LDA predicts that MgO in Fm-3m (-1.5% biaxial strain in the (111) plane) has an atomic volume of 8.8 Å^3/atom. Experiment gives unstrained MgO (Fm-3m) a volume of 9.34 Å³/atom (diffraction).

GFN1-xTB (tight binding) gives Ga8P3NAs4 in R3m (-0.75% biaxial strain in the (0001) plane) an atomic volume of 21.7 Å^3/atom.

PET-OMat-S (machine-learned potential) predicts that InGa4AsSb4 in R3m (+1% biaxial strain in the (0001) plane) has an atomic volume of 30.5 Å^3/atom.

SevenNet-l3i5 (machine-learned potential) predicts that MgSc6HfO12 in C2 (-1% biaxial strain in the (001) plane) has an atomic volume of 14.2 Å^3/atom.

PBE predicts that InCuAu in #156 has an atomic volume of 18.1 Å^3/atom.

PBE gives NiSi in #59 (at 8 GPa) an atomic volume of 11.3 Å^3/atom. In experiments on NiSi (Pnma) at ambient pressure, the volume is 12.10 Å³/atom (diffraction).

PET-MAD-S 1.6 (machine-learned potential) predicts that Ga$_{2}$CdZn$_{2}$GeO$_{8}$ in #8 (-1% uniaxial strain along [010]) has an atomic volume of 11.1 Å^3/atom.

PBEsol gives ordered Na$_{0.5}$Li$_{2.5}$P in #156 (+1% biaxial strain in the (0001) plane) an atomic volume of 16.1 Å^3/atom.

LDA predicts that CdHgSTe in #160 (+0.75% biaxial strain in the (10-10) plane) has an atomic volume of 28.9 Å^3/atom.

PET-OMat-S (machine-learned potential) gives Pd$_{5}$CoFe$_{4}$ in #123 an atomic volume of 13.7 Å^3/atom.

PBE predicts that Ta2IrAl in Pmmm has an atomic volume of 16.4 Å^3/atom.

revPBE+D3(BJ) predicts that GaB$_{3}$N$_{3}$Sb in #25 has an atomic volume of 12.4 Å^3/atom.

MACE-MPA-0+D3(BJ) (machine-learned potential) predicts that ordered Zr$_{0.5}$Ti$_{0.5}$S$_{2}$ in #164 (-2.4% biaxial strain in the (0001) plane) has an atomic volume of 19.9 Å^3/atom.

Stillinger-Weber (force field) gives Zn3SSeTe in #156 (-0.5% equibiaxial strain in (0001)) an atomic volume of 23.8 Å^3/atom.

PBEsol gives hexagonal Laves phase Fe$_{2}$Ti (+1% uniaxial strain along [11-20]) an atomic volume of 11.9 Å^3/atom. Experiment gives unstrained Fe2Ti (P63/mmc) a volume of 13.00 Å³/atom (diffraction).

PBE predicts that BaSb$_{2}$O$_{6}$ in #162 has an atomic volume of 16.3 Å^3/atom. When it is measured, the volume is 15.59 Å³/atom (294 K, diffraction).

SevenNet-0 (machine-learned potential) gives Pb3HfNb2O9 in Cmmm (+2.4% biaxial strain in the (001) plane) an atomic volume of 14.5 Å^3/atom.

PBEsol gives PdCoW$_{8}$Si$_{2}$ in #89 an atomic volume of 14.5 Å^3/atom.

PBE+D3(BJ) gives HfSSe in P-3m1 (P-3m1 order with 38% unlike pairs) an atomic volume of 22.9 Å^3/atom.

RPBE predicts that MgSiN$_{2}$ in #156 (+0.5% biaxial strain in the (0001) plane) has an atomic volume of 11.4 Å^3/atom.

SevenNet-0 (machine-learned potential) gives GeSi$_{4}$C$_{4}$Sn in #156 (-0.8% biaxial strain in the (11-20) plane) an atomic volume of 13.3 Å^3/atom.

MACE-MPA-0 (machine-learned potential) gives NbVCN in #160 (-0.8% biaxial strain in the (0001) plane) an atomic volume of 10.0 Å^3/atom.

r2SCAN+rVV10 gives Zr$_{2}$PbSrO$_{6}$ in #25 an atomic volume of 14.4 Å^3/atom.

PBEsol predicts that calcite CaCO$_{3}$ has an atomic volume of 12.2 Å^3/atom. Measurements on CaCO3 (R-3c) find a volume of 12.25 Å³/atom (295 K, diffraction).